{"compound": "monoclinic ordered Hf0.5Zr0.5O2", "space_group": "No. 11", "system": "nitrogen atom occupying an oxygen lattice site (NO) (site 4 of 4), 12.5% N", "method": "WC", "total magnetic moment per cell [Bohr magnetons]": 1, "highest spin magnetic moment among all atomic sites [Bohr magnetons]": 0.221}
{"compound": "trigonal ordered Cd0.5Zn0.5Se(11-20) surface", "space_group": "No. 156", "system": "8.4 Å film", "method": "GGA-PBE", "surface energy per unit area [J m-2]": 0.20}
{"compound": "YNbO4", "space_group": "P21", "system": "(100) surface, 10.4 Å film", "method": "GGA-PBEsol", "computed minimum direct band gap [eV]": 3.016, "measured": "YNbO4 (C2/c): optical gap 4.4 eV (at an unstated temperature, from Tauc plots of transmittance, on a single crystal)"}
{"compound": "orthorhombic ordered Ge0.5Si0.5O2(110) surface", "space_group": "No. 20", "system": "10.0 Å film", "method": "PBE0@PBE", "computed energy band gap [eV]": 6.55}
{"compound": "orthorhombic CsNC", "space_group": "No. 38", "method": "MACE-MPA-0 (machine-learned potential)", "formation energy from the elements [eV per atom]": -0.35, "measured": "CsNC (Pm-3m): formation enthalpy -27 kcal/mol (298 K)"}
{"compound": "monoclinic ordered Sb2Se1.5Te1.5", "space_group": "No. 6", "system": "2D slab, 2 layers", "method": "LDA", "remark": "doubtful", "conduction band minimum below the vacuum level [eV]": 4.65}
{"compound": "zinc-blende GaP", "space_group": "F-43m", "method": "GGA-PBE", "unit-cell edge length a [Å]": 5.506, "ρ_calc [g/cm^3]": 4.007, "average nearest-neighbor distance [Å]": 2.384, "mean P–neighbor distance (4 nearest neighbors) [Å]": 2.384, "measured": "a = 5.449 Å (cubic, 300 K), density 4.138 g/cm³ (cubic, 300 K)"}
{"compound": "orthorhombic Cu2Ni", "space_group": "No. 71", "method": "GGA-PBE", "remark": "doubtful", "density of states within about 0.2 eV of the Fermi energy [states/eV per atom]": 0.560}